## NbCu$_{2}$ (space group No. 139)
BEEF-vdW results
elastic constant C13: 115.6 GPa
elastic constant C33: 176.2 GPa
elastic constant C44: 91.49 GPa
Poisson's ratio (Hill average): 0.341
longitudinal speed of sound in a polycrystal: 4.925 km/s
transverse speed of sound in a polycrystal: 2.420 km/s

## ZnPd$_{3}$Cu$_{4}$ (space group No. 229)
GGA-PBEsol results
computed band gap: 0.00 eV

## Cd$_{2}$Ge$_{2}$PSbAs$_{2}$ (space group No. 5)
HSE12s results
computed band gap: 0.62 eV

## MgZr$_{2}$Rh$_{3}$ (space group No. 123), constrained to the MgTi$_{2}$Rh$_{3}$ lattice
GGA-PBEsol results
density of states within about 0.2 eV of the Fermi level: 0.608 states/eV per atom
Drude plasma energy (mean over directions): 4.438 eV
Drude plasma energy (in the basal plane): 4.403 eV
Drude plasma energy (along c): 4.508 eV
resistivity times mean free path, ρλ (mean over directions): 11.63 10⁻¹⁶ Ω m²
resistivity times mean free path, ρλ (in the basal plane): 11.74 10⁻¹⁶ Ω m²

## HfP2 (space group P4/nmm)
revTPSS results
density of states within about 0.2 eV of the Fermi level: 0.312 states/eV per atom

## ScInTeS$_{5}$ (space group No. 1)
GGA-PBEsol results
lowest optical phonon at the zone centre (negative if imaginary): 41.39 cm⁻¹
mean electronic relative permittivity: 6.945
long-wavelength refractive index (mean over directions): 2.635

## D022 VNi3 (space group I4/mmm)
MACE-MPA-0 (machine-learned potential) results
volume: 11.3 Å³/atom
experimental value: volume 11.14 Å³/atom (diffraction)

## Ta$_{2}$Al (space group No. 139)
GGA-PBEsol results
density of states within about 0.2 eV of the Fermi level: 0.972 states/eV per atom
mean Fermi velocity: 3.003 10⁵ m/s

## Au$_{2}$In (space group No. 139)
GGA-PBEsol results
elastic constant C13: 107.2 GPa
elastic constant C33: 237.9 GPa
elastic constant C44: 21.39 GPa
Drude plasma energy (mean over directions): 8.198 eV
Drude plasma energy (in the basal plane): 8.333 eV
Drude plasma energy (along c): 7.923 eV

## Co$_{5}$Al$_{4}$Ge (space group No. 123)
GGA-PBEsol results
elastic constant C13: 150.3 GPa
elastic constant C33: 266.0 GPa
elastic constant C44: 121.9 GPa
largest spin moment on one atom: 0.551 μB
Poisson's ratio (Hill average): 0.283
longitudinal speed of sound in a polycrystal: 6.806 km/s

## BaCaGa (space group No. 129)
HSE results
computed band gap: 0.00 eV

## CsNaHgSe$_{2}$ (space group No. 119)
HSE results
density: 5.456 g/cm³
mean distance to the nearest neighbour: 3.004 Å
lattice constant a: 4.580 Å
lattice constant c: 14.93 Å
mean distance from the Na site to its 4 nearest neighbours: 2.783 Å